zinc-blende GaAs (space group F-43m, No. 216), biaxial ε∥ = +1.5%, (001) plane by MACE-MPA-0 (machine-learned potential) -> volume per atom 24.0 Å3/atom; vs measured: unstrained GaAs (F-43m): volume 22.59 Å³/atom (diffraction)
fluorite-type Al2Pt by WC -> volume per atom 17.5 Å3/atom; vs measured: volume 17.20 Å³/atom (diffraction)
rock-salt CaTe (space group Fm-3m, No. 225), ε_[001] = -1%, uniaxial by PET-MAD-S 1.6 (machine-learned potential) -> volume per atom 32.3 Å3/atom; vs measured: unstrained CaTe (Fm-3m): volume 31.93 Å³/atom (diffraction)
ZrSi3O8 (space group Fmm2), -1% uniaxial strain along [001] by GGA-PBE -> volume per atom 20.8 Å3/atom
MgSnN2 (space group R-3m) by WC -> volume per atom 11.5 Å3/atom
PbCaF4 (space group R-3m, No. 166), biaxial ε∥ = -2%, (0001) plane by WC -> volume per atom 14.8 Å3/atom
NiPd2PtSi4 (space group Pm, No. 6), biaxial ε∥ = -2.4%, (001) plane by PET-OMat-S (machine-learned potential) -> volume per atom 14.1 Å3/atom
AlGaIn2P4 (space group Fmm2, No. 42) by PET-OMat-S (machine-learned potential) -> volume per atom 23.4 Å3/atom
Ga6AlAs6Sb (space group Cm), +1.6% biaxial strain in the (001) plane by PET-OMat-S (machine-learned potential) -> volume per atom 25.2 Å3/atom
Au2RbCs (space group Fm-3m, No. 225) by PET-OMAD-S (machine-learned potential) -> volume per atom 34.5 Å3/atom
SnCoLa2O6 (space group Fm-3m, No. 225) by PET-OMat-S (machine-learned potential) -> volume per atom 13.2 Å3/atom
Al7Pt2Nb3 (space group Fmmm, No. 69) by PET-OMat-S (machine-learned potential) -> volume per atom 16.2 Å3/atom
ZrTi2O6 (space group Immm, No. 71) by SevenNet-0 (machine-learned potential) -> volume per atom 10.1 Å3/atom
SnNbBa2O6 (space group P4/mmm, No. 123) by SevenNet-l3i5 (machine-learned potential) -> volume per atom 14.8 Å3/atom
InSc2Y3N6 (space group P2/m, No. 10), ε_[100] = -1.5%, uniaxial by PET-OMat-S+D3(BJ) (machine-learned potential) -> volume per atom 13.0 Å3/atom
NbTaN2 (space group P-6, No. 174) by GGA-PBE -> volume per atom 11.5 Å3/atom
SnGa2Cd3O8 (space group Cm, No. 8) by MACE-MPA-0 (machine-learned potential) -> volume per atom 13.4 Å3/atom
stannite SnHgCu2Se4 by PET-OMAD-S+D3(BJ) (machine-learned potential) -> volume per atom 23.3 Å3/atom; vs measured: volume 24.25 Å³/atom (diffraction)
FeZr6Te2 (space group P-62m, No. 189) by GGA-PBEsol -> volume per atom 20.5 Å3/atom
V2NbN3 (space group P-6), +2.25% biaxial strain in the (0001) plane by GGA-PBEsol -> volume per atom 10.2 Å3/atom
InGaTe2 (space group P-6m2) by vdW-DF-cx -> volume per atom 33.0 Å3/atom
wurtzite InP (space group P6_3mc, No. 186), ε_[0001] = -1%, uniaxial by Vashishta (force field) -> volume per atom 25.7 Å3/atom; vs measured: unstrained InP (F-43m): volume 25.41 Å³/atom (diffraction)
Ni2CoFeB4 (space group Pm, No. 6), ε_[100] = -2.4%, uniaxial by SevenNet-l3i5 (machine-learned potential) -> volume per atom 8.0 Å3/atom
GaB5N4P2 (space group Amm2, No. 38) by GFN1-xTB (tight binding) -> volume per atom 12.9 Å3/atom
Al4Ni3Co (space group R-3m, No. 166), biaxial ε∥ = -1.5%, (0001) plane by CHGNet 0.3.0 (machine-learned potential) -> volume per atom 11.8 Å3/atom
InBP2 (space group R3m, No. 160), under 1.5 GPa by PBE+D3 -> volume per atom 17.9 Å3/atom
Bi3LaO8 (space group Cm, No. 8), biaxial ε∥ = +1.5%, (100) plane by r²SCAN -> volume per atom 15.2 Å3/atom
Na3As-type Rb3Sb, biaxial ε∥ = +1.2%, (0001) plane by GGA-PBEsol -> volume per atom 48.6 Å3/atom
Y2Sc2InN5 (space group C2/m) by GGA-PBE -> volume per atom 13.2 Å3/atom
PbGe (space group F-43m, No. 216) by r²SCAN -> volume per atom 32.2 Å3/atom
cubic GeSe by GGA-PBE -> volume per atom 22.7 Å3/atom; vs measured: GeSe (Pnma): volume 22.91 Å³/atom (diffraction)
In4GaAlSb6 (space group Cm), +3% uniaxial strain along [100] by PET-OMat-S+D3(BJ) (machine-learned potential) -> volume per atom 33.2 Å3/atom